Calculated properties

MnBi2Te4 [R-3m], sheet, 2 layers by r²SCAN+D3(BJ) -> ionization potential 5.0 eV
orthorhombic germanium monosulfide, freestanding sheet, 3L by hybrid DFT (HSE06) -> ionization potential 5.3 eV [experiment: GeS (orthorhombic layered, Pnma): ionisation energy 5.74 eV (XPS)]
LaSiGeTaO8 [I-4m2], (100) surface, 6.9 Å film by DFT (PBEsol) -> ionization potential 7.2 eV
HgCdSSe [R3m], (11$\bar{2}$0) surface, 6.4 Å thick film by DFT (PBEsol) -> ionization potential 5.6 eV
ScN (scandium nitride), thin (001)-oriented layer, approximately 9 Å thick, with Al on the outermost Sc sites by DFT-LDA -> ionization potential 5.7 eV
Cd$_4$BeSe$_2$Te$_3$ [Cm], (010) surface, 4.3 Å thick film by DFT (r2SCAN) -> ionization potential 5.9 eV
HfO$_2$ (hafnium oxide), thin (100)-oriented layer, with a thickness of about 8 Å by DFT (PBEsol) -> ionization potential 7.2 eV
YScN2 [C2/m], (010) surface, 8.3 Å film by DFT (PBEsol) -> ionization potential 3.0 eV
Ga$_2$SeS, freestanding sheet by RPBE (remark: doubtful) -> ionization potential 5.9 eV
Bi$_2$Sb$_4$Se$_6$Te$_3$ [C2/m], freestanding sheet, 2L by DFT-LDA -> ionization potential 5.3 eV
Ga$_2$TeSe [P3m1], freestanding sheet, 3L by DFT (r2SCAN) (remark: doubtful) -> ionization potential 5.4 eV
TiZrSr$_2$O$_6$ [I4/m], (100) surface, 5.7 Å thick film by vdW-DF-C09 -> ionization potential 5.2 eV
TiO2 [Pnma], (010) surface, 3.8 Å film by DFT (PBE) -> ionization potential 7.8 eV [experiment: TiO2 (anatase, I41/amd): ionisation energy 7.3 eV (valence band maximum relative to vacuum)]
Bi$_2$As$_2$S$_3$Te$_3$, freestanding sheet by hybrid DFT (HSE06) (remark: doubtful) -> ionization potential 6.3 eV
SnZnBr$_6$ [R3], freestanding sheet, 1 ML by PBE+D3(BJ) -> ionization potential 7.1 eV
Al$_4$GaP$_5$ [R3m], (11$\bar{2}$0) surface, 5.8 Å thick film by hybrid DFT (HSE06) -> ionization potential 6.1 eV